Calculated properties

monoclinic potassium bismuth platinum oxide (KBiPt₂O₆) [C2/m, no. 12] / r2SCAN+rVV10 / enthalpy of formation -0.90 eV atom⁻¹
TiNb4Al2Si [I4/mcm] / PBE / net magnetization 0.00 μ_B/atom
monoclinic ferric arsenate [P2₁/c, no. 14] / r2SCAN+U / net magnetization 0.00 μ_B/atom
fluorite-type niobium dihydride / r2SCAN / B0 187 GPa
CsNbF6 [R3m] / PBE / cell volume per atom 37.9 Å3/atom [lab value: CsNbF6 (R-3): volume 18.22 Å³/atom (diffraction)]
orthorhombic BaWON₂ [Cmc2₁, no. 36] / r2SCAN / net magnetization 0.00 μ_B/atom
CsNiF3 [R-3m] / r2SCAN / enthalpy of formation -2.59 eV atom⁻¹
monoclinic manganese tantalum fluoride (MnTaF₈) [C2, no. 5] / r2SCAN+U+rVV10 / cell volume per atom 12.8 Å3/atom
monoclinic Rb₄SnSeCl₄ [P2₁/m, no. 11] / r2SCAN+rVV10 / ρ 3.33 g cm⁻³ / energy relative to competing phases 57 meV atom⁻¹ / E_coh per atom 3.34 eV atom⁻¹
cubic Ca₄SeS₃ [Pm3̄m, no. 221] / an optimally tuned hybrid with spin-orbit coupling / calculated band gap Eg 4.03 eV
tetragonal Ti₂ON [I4₁/amd, no. 141] / r2SCAN / enthalpy of formation -2.27 eV atom⁻¹
monoclinic Fe₂Ge₃As₃ [C2, no. 5] / r2SCAN / enthalpy of formation 0.12 eV atom⁻¹